Calculated properties

SevenNet-l3i5+D3(BJ) (machine-learned potential) gives Ca2AlTaO6 (No. 123) a volume of 12 A^3/atom.

GFN1-xTB (tight binding) predicts that In4GaAl2P7 (No. 160) (external pressure of 2 GPa) has a volume of 24 A^3/atom.

PBE+D3 predicts that InAlO3 (No. 161) (+4.5% biaxial strain parallel to (11-20)) has a volume of 11 A^3/atom.

PET-MAD-S 1.6 (machine-learned potential) predicts that Cd7Si (No. 123) ([001] axis strained uniaxially by -0.5%) has a volume of 21 A^3/atom.

Buckingham (force field) gives brookite TiO2 (Pbca) (+1% biaxial strain in the (001) plane) a volume of 11 A^3/atom. As measured, unstrained TiO2 (Pbca) has a volume of 10.72 Å³/atom (diffraction).

r²SCAN+D3(BJ) predicts that Sn3S2Se4 (P-3m1) has a volume of 25 A^3/atom.

PBE gives cubic perovskite BZO a volume of 15 A^3/atom. Experimentally, it has a volume of 14.73 Å³/atom (diffraction).

r²SCAN+rVV10 gives ordered W0.25Mo0.75O2 (No. 25) a volume of 11 A^3/atom.

SevenNet-l3i5 (machine-learned potential) gives Fe7Co (Im-3m) (-2% biaxial strain in the (001) plane) a volume of 12 A^3/atom.

EAM (force field) gives W3Al (No. 223) a volume of 17 A^3/atom.

PET-OMAD-S (machine-learned potential) gives WAl4 (No. 8) ([001] axis strained uniaxially by +1%) a volume of 16 A^3/atom.

MACE-MPA-0 (machine-learned potential) gives SbAuNAs (No. 160) (external pressure of 3 GPa) a volume of 21 A^3/atom.

SevenNet-l3i5 (machine-learned potential) gives K2OsCl5Br (I4mm) (-1.5% biaxial strain in the (001) plane) a volume of 28 A^3/atom.

MACE-MPA-0 (machine-learned potential) gives Co6ZrSiGe5 (P6mm) (+3% biaxial strain in the (0001) plane) a volume of 14 A^3/atom.

PBEsol gives Co2ZrSi2 (No. 139) a volume of 13 A^3/atom.

PBEsol+U predicts that ordered Cd0.5Zn0.5WO4 (No. 3) (+1.6% biaxial strain parallel to (100)) has a volume of 12 A^3/atom.

PBE+D3(BJ) predicts that Sr2CuO2Br2 (No. 139) (-1.2% biaxial strain parallel to (100)) has a volume of 19 A^3/atom. Experimentally, unstrained Sr2CuO2Br2 (I4/mmm) has a volume of 19.50 Å³/atom (diffraction).

PET-MAD-S 1.6 (machine-learned potential) gives ScVPSb (No. 186) (external pressure of 10 GPa) a volume of 17 A^3/atom.

MACE-MPA-0 (machine-learned potential) predicts that InGaNAs (No. 156) (+1% biaxial strain parallel to (11-20)) has a volume of 20 A^3/atom.

PBEsol predicts that HfSnO4 (No. 166) has a volume of 11 A^3/atom.

GFN1-xTB (tight binding) predicts that α-trisilicon tetranitride (+2.4% biaxial strain parallel to (0001)) has a volume of 12 A^3/atom. When unstrained Si3N4 (P31c) is measured, the volume is 10.49 Å³/atom (diffraction).

PBE+D3(BJ) gives WSeS (P-3m1) (+1.2% uniaxial strain along [1-100]) a volume of 19 A^3/atom.

PET-MAD-S 1.6 (machine-learned potential) gives Al2NP (No. 160) a volume of 15 A^3/atom.

PBE predicts that Cs3Ta2NbO9 (No. 164) has a volume of 14 A^3/atom.

r²SCAN gives HfTiZr2O8 (I-42m) (+1.5% biaxial strain in the (001) plane) a volume of 11 A^3/atom.

PBE+D3(BJ) predicts that ordered W0.5Mo0.5Se1.5Te0.5 (No. 156) (-3.6% biaxial strain parallel to (0001)) has a volume of 20 A^3/atom.

MACE-MPA-0 (machine-learned potential) predicts that Bi2TiFeO6 (No. 38) (remark: doubtful: it relaxed to a cell whose proportions differ from the given one's by over 8%) has a volume of 16 A^3/atom.

SevenNet-0 (machine-learned potential) gives MgHgSeTe (R3m) a volume of 32 A^3/atom.

SevenNet-l3i5 (machine-learned potential) predicts that rock-salt aluminium nitride has a volume of 8 A^3/atom. Experiment gives AlN (P63mc) a volume of 10.43 Å³/atom (diffraction).

optB88-vdW gives Cu4ICl3 (P-43m) a volume of 22 A^3/atom.

PBEsol gives cerium monotelluride (No. 225) a volume of 30 A^3/atom. In experiments on it, the volume is 31.95 Å³/atom (diffraction).

PBE predicts that ordered YAl2.5In0.5 (No. 139) has a volume of 20 A^3/atom.